Computed values

Crystal	Symmetry	System	Functional	Volume [Å³ per atom]	lab value
Mo4Cr3WMn4In4	P-43m	-	SevenNet-l3i5 (machine-learned potential)	16.0	-
Hf3Ir5	Pbam	-	PET-OMAD-S (machine-learned potential)	16.1	-
cubic Ca₃MgO	Pm-3m	-	r2SCAN+rVV10	24.2	-
orthorhombic NbGeO₄	Cmmm	(001)-plane biaxial strain: -2%	BEEF-vdW	10.7	-
cubic BaMgYTaO₆	F-43m	-	BEEF-vdW	13.1	-
orthorhombic ZrNb₂Ti₃Ge₂Si	Amm2	(010)-plane biaxial strain: +2.4%	PET-OMat-S (machine-learned potential)	17.4	-
B1 titanium(IV) carbide	-	under uniaxial strain of -1% in the [110] direction	MEAM (force field)	10.7	unstrained TiC (Fm-3m): volume 10.13 Å³/atom (diffraction)
monoclinic TiNiCu₂	P2₁/m	-	DFT-PBEsol	12.2	-
monoclinic C₂H₃AgClN	P2₁/m	-	SevenNet-l3i5+D3(BJ) (machine-learned potential)	13.2	-
monoclinic SnBi₄S₇	Cm	-	DFT-PBEsol	25.1	-
orthorhombic Mo₃CAs	Cmcm	-	PET-OMAD-S (machine-learned potential)	13.4	-
rhombohedral CsIBr₆	R-3	-	DFT (r2SCAN)	36.8	-